Simulation summary

Formula, Symmetry, Case, experimental value, Method, Remark, Result
Ge3Si5, P3m1, -, -, PBE, -, volume 21.5 Å³ per atom
trigonal TaSiC2, P3m1, "biaxially strained by +1.5% in the (0001) plane, cell otherwise fixed", -, PBE, doubtful, density of states within about 0.4 eV of the Fermi level 0.193 states/eV per atom
wurtzite SiGe, P63mc, -, -, PBEsol, -, volume 21.4 Å³ per atom
Mn3GaN, Pm-3m, no spin, Mn3GaN (Pm-3m): volume = 11.85 Å³/atom (diffraction), PBE, -, volume 10.6 Å³ per atom
monoclinic Ag3Cu3Sn2, Pm, "(001) biaxial strain, ε = -1.5%", -, PBEsol, -, volume 15.9 Å³ per atom
monoclinic AsAl2BN4, Pm, "(001) biaxial strain, ε = -0.75%", -, PBE, -, "hole mass (harmonic mean over directions) 1.305 m_e; energy relative to the unstrained cell 1.587 meV/atom; mean in-plane stress, positive in tension -3.354 GPa"
w-BN, -, "(10-10) biaxial strain, ε = -1%", unstrained BN (F-43m): volume = 5.91 Å³/atom (diffraction), PET-OMAD-S (machine-learned potential), -, volume 5.8 Å³ per atom
monoclinic Co4B3, C2/c, 5 GPa, -, PBEsol, -, lattice constant a 6.215 Å; lattice constant b 4.819 Å; lattice constant c 7.513 Å; density 8.056 g/cm³; mean distance to the nearest neighbour 1.935 Å; shortest distance from Co to its first shell of neighbours 1.966 Å